Computed values

Within GGA-PBEsol, cubic TaN is found to have a volume of 10.5 Å³/atom. As measured, TaN (P6/mmm) has a volume of 11.31 Å³/atom (diffraction).
Within DFT-LDA, SnGe [P63mc] (-0.8% uniaxial strain along [11-20]) is found to have a volume of 27.1 Å³/atom.
Within PET-MAD-S 1.6 (machine-learned potential), Ag5CuBi2 [Pm] is found to have a volume of 19.9 Å³/atom.
NaBS2 [R3m] was studied in GGA-PBE, where its volume equals 18.0 Å³/atom. In the lab, NaBS2 (R-3c) shows a volume of 20.65 Å³/atom (diffraction).
zincblende ZnTe was studied in GGA-PBE, where its volume equals 29.5 Å³/atom. In experiments on it, the volume is 28.22 Å³/atom (diffraction).
Ga4B3P7 [Cm] (-1.5% uniaxial strain along [001]) was studied in PET-OMAD-S (machine-learned potential), where its volume equals 15.8 Å³/atom.
Within r2SCAN meta-GGA, HfZrTa3NbC6 [Cm] (+2.25% uniaxial strain along [001]) is found to have a volume of 11.8 Å³/atom.
LiAlTe2 [R-3m] was studied in optB88-vdW, where its volume equals 25.1 Å³/atom.
Within PET-OMAD-S+D3(BJ) (machine-learned potential), Mg2Zn5O7 [R3m] (at 4 GPa) is found to have a volume of 11.3 Å³/atom.
Cd5ZnS6 [P3m1] (-0.5% biaxial strain in the (0001) plane) was studied in GGA-PBEsol, where its volume equals 23.6 Å³/atom.
In2Al2BN5 [R3m] (at 6 GPa) was studied in GGA-PBE, where its volume equals 11.4 Å³/atom.
In5PAs2Sb2 [Imm2] (+3% biaxial strain in the (001) plane) was studied in GGA-PBE, where its volume equals 32.4 Å³/atom.
In2AlSb3 [Imm2] was studied in PET-OMat-S (machine-learned potential), where its volume equals 34.2 Å³/atom.
Within PBE+D3(BJ), WNbS3Se [Pm] is found to have a volume of 18.7 Å³/atom.
CuCdMnF6 [P-31c] was studied in PBE+U, where its volume equals 13.8 Å³/atom.
In5GaAlN7 [R3m] (-1.2% biaxial strain in the (0001) plane) was studied in MACE-MPA-0 (machine-learned potential), where its volume equals 14.4 Å³/atom.
NiCoAl [F-43m] (-1.5% biaxial strain in the (001) plane) was studied in GGA-PBE, where its volume equals 13.7 Å³/atom.
Within PET-MAD-S 1.6 (machine-learned potential), α-Ta5Si3 [I4/mcm] (+0.5% biaxial strain in the (110) plane) is found to have a volume of 15.9 Å³/atom. Experimentally, unstrained Ta5Si3 (I4/mcm) has a volume of 15.76 Å³/atom (diffraction).
Within GGA-PBE, B2 RuAl is found to have a volume of 13.6 Å³/atom. As measured, RuAl (Pm-3m) has a volume of 13.39 Å³/atom (diffraction).
anatase-type ZrO2 [I41/amd] was studied in rigid-ion Morse (force field), where its volume equals 14.2 Å³/atom. As measured, ZrO2 (P21/c) has a volume of 11.72 Å³/atom (diffraction).
AlSbO4 [I-4] (at 1.5 GPa) was studied in GGA-PBE, where its volume equals 18.3 Å³/atom.
Within GGA-PBEsol, 4H-BaSrMn2O6 (+1% biaxial strain in the (0001) plane) (remark: not the ground state) is found to have a volume of 12.3 Å³/atom.
Within GGA-PBEsol, MgCu2O3 [Pmmn] (+1.5% biaxial strain in the (001) plane) is found to have a volume of 10.1 Å³/atom. In experiments on unstrained MgCu2O3 (Pmmn), the volume is 9.94 Å³/atom (diffraction).
MgLa2WO6 [R-3] was studied in SevenNet-l3i5 (machine-learned potential), where its volume equals 13.1 Å³/atom.